Computed values

crystal & space group & system & theory & V/N [Å³ per atom] & measured \\
\hline
BaBiHf7O16 & P1 & - & r²SCAN0 & 12.8 & - \\
La5Al2 & Ibam, No. 72 & - & DFT (r2SCAN) & 31.5 & - \\
Sc2Co5GaB2 & P4/mbm, No. 127 & - & DFT (PBEsol) & 10.9 & - \\
Y7ScNb8O32 & C2, No. 5 & - & r²SCANh & 12.1 & - \\
CuTa2Te4 & P21/m, No. 11 & - & r²SCAN+rVV10 & 24.1 & - \\
Cu4O(AsO4)2 & P21/c, No. 14 & - & DFT (r2SCAN) & 11.7 & Cu4O(AsO4)2 (Pnma): volume 12.16 Å³/atom (diffraction) \\
SrAuGa & Imm2 & - & r²SCAN+rVV10 & 23.4 & - \\
Li7VN4 & P-43m & - & DFT (r2SCAN) & 9.1 & Li7VN4 (P42/nmc): volume 9.29 Å³/atom (diffraction) \\
Sc2I3 & C2/m, No. 12 & - & vdW-DF3-opt2 & 33.5 & - \\
Ti6GaC4 & Cmcm, No. 63 & - & DFT (r2SCAN) & 11.9 & - \\
CsPt & P63/mmc, No. 194 & - & DFT (r2SCAN) & 37.1 & - \\
Pb7Ti8SiO24 & Cm, No. 8 & - & DFT (r2SCAN) & 13.2 & - \\
SbSi4Te5 & Immm & - & r²SCAN+rVV10 & 25.3 & - \\
CdZn3O4 & P3m1, No. 156 & - & DFT (r2SCAN) & 12.8 & - \\
LiFe6Ga6 & Immm & - & DFT (r2SCAN) & 13.9 & - \\
AuBe5-type ZrCu5 & - & - & r²SCAN+rVV10 & 13.1 & - \\
Si4TeS & P2/c, No. 13 & no spin & r²SCAN+rVV10 & 23.5 & - \\
Pt3Sb2 & Ibam, No. 72 & - & r²SCAN+rVV10 & 19.1 & - \\
Ba3Zn3Ga2 & Cmcm, No. 63 & - & DFT (r2SCAN) & 29.1 & - \\
GdH2Cl & R-3m, No. 166 & - & r²SCAN+rVV10 & 14.8 & - \\
ZrFe5Si3 & P4/mmm & - & DFT (r2SCAN) & 13.0 & - \\
CdSe & P4/nmm, No. 129 & - & r²SCAN+rVV10 & 24.7 & CdSe (P63mc): volume 28.05 Å³/atom (diffraction) \\
Zr4AsTe5 & C2/m, No. 12 & - & r²SCAN+rVV10 & 27.2 & - \\
BaCdCl4 & I41/a, No. 88 & - & r²SCAN+rVV10 & 29.3 & - \\
Ca3YTe4 & Cmmm, No. 65 & - & r²SCAN+rVV10 & 30.9 & - \\
SrAuIn & Pnma, No. 62 & - & r²SCAN+rVV10 & 25.8 & - \\
ZrPt4Ga6 & P-6m2, No. 187 & - & DFT (r2SCAN) & 16.4 & - \\
CePd2Ga3 & P6/mmm, No. 191 & - & DFT (r2SCAN) & 17.9 & volume 17.88 Å³/atom (diffraction) \\
Hf3SnO8 & P2, No. 3 & - & HSEsol & 11.9 & - \\
NbIrZn & Pnma & - & DFT (r2SCAN) & 15.5 & - \\
Al32C16OSe8S7 & I-4, No. 82 & - & r²SCANh & 15.5 & - \\
Ba2CdTe3 & Pnma, No. 62 & - & DFT (r2SCAN) & 38.3 & volume 37.20 Å³/atom (293 K, diffraction) \\